formula	symmetry	system	functional	result	lab value
rhombohedral NiPt intermetallic	R-3m	-	DFT (PBEsol)	net magnetic moment μ 0.49 Bohr magnetons per atom	Ni0.5Pt0.5 (alloy, Fm-3m): saturation moment per atom 0.22 μB (average moment per atom)
CoPtO₂ delafossite	-	sheared by +0.75% between the [0001] and [11-20] axes	DFT (r2SCAN)	computed band gap Eg 0.00 eV	unstrained CoPtO2 (delafossite 3R, R-3m): band gap 0 eV (metallic, no gap)
hexagonal BaAuSn intermetallic	P6₃/mmc	biaxially strained by +1.5% in the (11-20) plane	DFT (r2SCAN)	density of electronic states g(E) within roughly 0.2 eV on either side of the Fermi level 0.922 states/eV per atom; E_strain 1.583 meV/atom; mean in-plane normal stress in the tension-positive convention 0.604 GPa	-
La6Te4SO	C2/m	at 4 GPa	hybrid DFT (HSE06)	density of electronic states g(E) within roughly 0.4 eV on either side of the Fermi level 0.423 states/eV per atom	-